Computed values

According to r²SCAN+rVV10, SnS₂ in I-42d has a volumetric mass density of 3.74 g cm⁻³, a formation energy ΔEcp relative to the most competing phases of 108 meV atom⁻¹ and a cohesive energy (E_coh) of 3.62 eV per atom. As measured, SnS2 (P-3m1) has a cohesive energy of 3.49 eV per atom (heats of formation). As measured, SnS2 (berndtite (beta), P-3m1) has a density of 4.46 g/cm³. At the r2SCAN level, Pb₂DyTaO₆ in C2/c shows a volume of 14.5 A^3/atom. According to r2SCAN, NaCuIn₂S₄ in I-42m has a theoretical direct band gap of 0.73 eV. According to r2SCAN, AgHg₂TaF₆ in P-31m has a lowest principal plasma energy of 0.05 eV, a flat-surface solar absorptance of 50 %, a plasmonic quality factor −ε1/ε2 at 633 nm of 1.15, a reflectivity at 633 nm of 50 % and a light transmittance τv of a layer of thickness 10 nm under daylight illumination of 77 %. According to r2SCAN, KSnF₃ in P-1 has a high-frequency dielectric constant ε∞ of 2.65, a minimum optical phonon frequency at q = 0 of 30 1/cm and a highest Γ-point phonon frequency including LO–TO splitting of 506 1/cm. At the HSE06 level, Cu₂GeS₃ in C222₁ (non-spin-polarized) shows a theoretical bandgap of 1.44 eV. Measurements on Cu2GeS3 (Cc) find a band gap of 1.59 eV (exciton photoluminescence). At the r2SCAN level, ordered AuGa₀.₅Al₁.₅ in R3m shows a magnetic moment per atom of 0.00 μ_B/atom. According to r²SCAN+rVV10, Rb₂ZrOCl₄ in P4/mmm has a formation energy of -2.55 eV per atom. At the HSE06 level, Pb₂IF₃ in P4/nmm shows a theoretical bandgap of 3.26 eV. At the phonons alone in PBEsol, at 300 K level, δ′-Ti₂N shows an electron mean free path at room temperature of 6.5 nm. According to r²SCAN+rVV10, PbGeBr₂Cl₂ in P1 has a static dielectric constant ε0 of 15.1. According to PBEsol, ScMgAu₂ in Fm-3m has a theoretical bandgap of 0.00 eV. At the HSE06 level, P₂Se₂S in P1 shows a theoretical bandgap of 2.15 eV. According to r2SCAN, Zr₂Rh in Fddd has a volumetric mass density of 7.97 g cm⁻³, a formation energy ΔEcp relative to the most competing phases of 8 meV atom⁻¹, a cohesive energy (E_coh) of 6.19 eV per atom and a density of states at the Fermi level of 1.09 per eV per atom. At the HSE06 level, RuSbS in P2₁/c shows a theoretical bandgap of 1.54 eV. According to r2SCAN, LaB3C3 in Pmma has a magnetic moment per atom of 0.00 μ_B/atom.